{"formula": "orthorhombic vanadium dioxide", "sg": "Cmcm", "xc": "r²SCAN", "remark": "doubtful: the run may have ended in a false, metastable or unconverged electronic or spin state", "electronic DOS in a window of about ±0.4 eV centered on the Fermi energy [states/eV per atom]": 0.385}
{"formula": "orthorhombic Na₂NbO₆Ta", "sg": "Imm2", "xc": "MACE-MPA-0 (machine-learned potential)", "lowest zone-centre optic mode frequency (negative when imaginary) [1/cm]": -110.8}
{"formula": "tetragonal PtRh₃Y₄", "sg": "P4/mmm", "case": "biaxial ε∥ = +1%, (110) plane", "xc": "GGA-PBEsol", "cell volume per atom [Å3/atom]": 19.8}
{"formula": "cubic IrRhW₆", "sg": "Pm-3", "xc": "r²SCAN", "mass density [g/cc]": 18.75, "average nearest-neighbor distance [Å]": 2.564, "a-axis length [Å]": 4.984, "mean W-site bond distance (CN = 14) [Å]": 2.896}
{"formula": "Y2Hg2In", "sg": "P4/mbm", "xc": "PET-OMAD-S (machine-learned potential)", "Voigt–Reuss–Hill shear modulus [GPa]": 28.33, "polycrystalline Young's modulus (Hill) [GPa]": 74.53, "elastic constant C11 [GPa]": 97.39, "elastic constant C12 [GPa]": 42.58, "elastic constant C13 [GPa]": 61.40, "elastic constant C33 [GPa]": 79.98}
{"formula": "U2CoS5", "sg": "C2/c", "case": "+4.5% biaxial strain in the (001) plane", "xc": "GGA-PBEsol", "electronic DOS in a window of about ±0.4 eV centered on the Fermi energy [states/eV per atom]": 1.434, "spin polarization near EF [%]": 72.39, "largest atomic spin magnetic moment [μ_B]": 1.604, "E_strain [meV atom⁻¹]": 20.13, "⟨σ∥⟩ (tension positive) [GPa]": 3.830}
{"formula": "orthorhombic BaGa₂Ir", "sg": "Cmcm", "xc": "DFT-LDA", "remark": "doubtful", "electronic DOS in a window of about ±0.2 eV centered on the Fermi energy [states/eV per atom]": 0.509}
{"formula": "h-boron nitride", "sg": "P6₃/mmc", "case": "-1.2% strain applied along the [1-100] axis", "xc": "r²SCAN+rVV10", "cell volume per atom [Å3/atom]": 8.8, "observed": "unstrained BN (P63/mmc): volume = 9.04 Å³/atom (diffraction)"}
{"formula": "orthorhombic Ca₂CdSe₄Zn", "sg": "Amm2", "xc": "r²SCAN", "median photon energy of the optical transitions [eV]": 5.612, "total-energy difference E − E(ordered I-42m) [meV atom⁻¹]": 10.34}
{"formula": "orthorhombic CaCd", "sg": "Pnma", "xc": "HISS", "electronic DOS in a window of about ±0.2 eV centered on the Fermi energy [states/eV per atom]": 0.570, "Voigt–Reuss–Hill shear modulus [GPa]": 15.01, "polycrystalline Young's modulus (Hill) [GPa]": 38.32, "Poisson's ratio νH in the Hill approximation": 0.276, "longitudinal acoustic velocity (polycrystalline average) [km/s]": 3.448, "polycrystalline transverse sound velocity [km/s]": 1.917}
{"formula": "B2 rhodium aluminide", "sg": "Pm-3m", "xc": "PBEsol+DMFT", "long-time d-shell moment in the paramagnet (maximum over sites) [μ_B]": 0.034, "largest equal-time local magnetic moment of any d shell [μ_B]": 1.120, "quasiparticle mass renormalization": 1.070}
{"formula": "SrFe2Se6", "sg": "P-31m", "case": "at 1 GPa", "xc": "vdW-DF2", "remark": "doubtful: the cells may differ in a second way, such as a distortion that only some of them made, so their differences needn't come from the stated change", "total magnetic moment per atom [μB/atom]": 0.37}
{"formula": "monoclinic Fe₂K₆O₅", "sg": "Cm", "case": "+1.6% strain applied along the [001] axis", "xc": "HSE", "remark": "doubtful: the cell may not be fully relaxed", "largest atomic spin magnetic moment [μ_B]": 3.574, "E_strain [meV atom⁻¹]": 0.560}
{"formula": "rhombohedral NaO₂Yb", "sg": "R-3m", "xc": "HSE06+BSE", "589 nm refractive index with excitonic contributions included": 1.944}
{"formula": "wurtzite magnesium sulphide", "sg": "P6₃mc", "case": "B4-type starting model", "xc": "HSE", "theoretical lowest direct band-gap energy E_dir [eV]": 4.538}
{"formula": "rhombohedral Al₃As₄B", "sg": "R3m", "xc": "r²SCAN", "electron effective mass m* [mₑ]": 0.12}
{"formula": "CuZn2P2O8", "sg": "P-1", "xc": "r²SCAN", "total magnetic moment per atom [μB/atom]": 0.08}
{"formula": "Cd7S5Se2", "sg": "C2/m", "xc": "GGA-PBEsol", "cell volume per atom [Å3/atom]": 20.4}
{"formula": "tetragonal O₂Rb₅RhTe", "sg": "P4/mmm", "xc": "BEEF-vdW", "compression modulus [GPa]": 18}
{"formula": "Nb2Pt2Se5Te3", "sg": "P3m1", "case": "on the lattice of Ti2Pt2Se5Te3", "xc": "OFR2", "remark": "doubtful: the average over energy may be far from the value at the Fermi level itself, and can even change the other way", "electronic DOS in a window of about ±0.4 eV centered on the Fermi energy [states/eV per atom]": 0.532}
{"formula": "orthorhombic Se₆TlU₂", "sg": "Immm", "xc": "GGA-PBEsol", "cell volume per atom [Å3/atom]": 25.5, "observed": "volume = 26.97 Å³/atom (100 K, diffraction)"}
{"formula": "La2AsSb", "sg": "P4/mmm", "xc": "HSE", "remark": "doubtful: it includes the strain energy of another functional's geometry", "total-energy difference E − E(ordered R-3m) [meV atom⁻¹]": 32.80}
{"formula": "trigonal CsF₆KSe", "sg": "P312", "xc": "SevenNet-l3i5 (machine-learned potential)", "remark": "without LO-TO splitting", "maximum zone-center phonon frequency (no LO-TO splitting) [1/cm]": 525}
{"formula": "cubic Mn₃Pt", "sg": "Pm-3n", "xc": "HSE", "remark": "not the ground state", "ΔEf [eV per atom]": -0.23}
{"formula": "Sc2CrNi9", "sg": "P4/mmm", "case": "+1.5% uniaxial strain along [001], other dimensions held", "xc": "PET-OMat-S (machine-learned potential)", "E_strain [meV atom⁻¹]": 1.849, "longitudinal stress in uniaxial tension (+) or compression (−) [GPa]": 3.242}
{"formula": "triclinic C₂₂H₂₅Br₂NO₂S₂Si", "sg": "P-1", "xc": "MACE-MPA-0+D3(BJ) (machine-learned potential)", "cell volume per atom [Å3/atom]": 11.8, "observed": "volume = 11.69 Å³/atom (293 K, diffraction)"}
{"formula": "trigonal barium zincate", "sg": "P3₁21", "xc": "HSE", "theoretical energy gap [eV]": 3.96}
{"formula": "hexagonal Al₃Pt₂", "sg": "P6₃/mmc", "case": "at 3 gigapascals", "xc": "GGA-PBEsol", "cell volume per atom [Å3/atom]": 16.6}
{"formula": "Rh2AgGe", "sg": "Pm-3m", "xc": "GGA-PBEsol", "compression modulus [GPa]": 196}
{"formula": "CdZn3Se2Te2", "sg": "R3m", "xc": "TASK", "theoretical lowest direct band-gap energy E_dir [eV]": 1.842}
{"formula": "monoclinic Cs₂H₂Te", "sg": "C2/c", "case": "biaxial ε∥ = -1%, (010) plane", "xc": "DD-r²SCANH", "theoretical energy gap [eV]": 4.62}
{"formula": "Hf4NbWSe6Te6", "sg": "P1", "xc": "vdW-DF", "remark": "doubtful: it includes the strain energy of another functional's geometry", "ΔEf [eV per atom]": -0.81}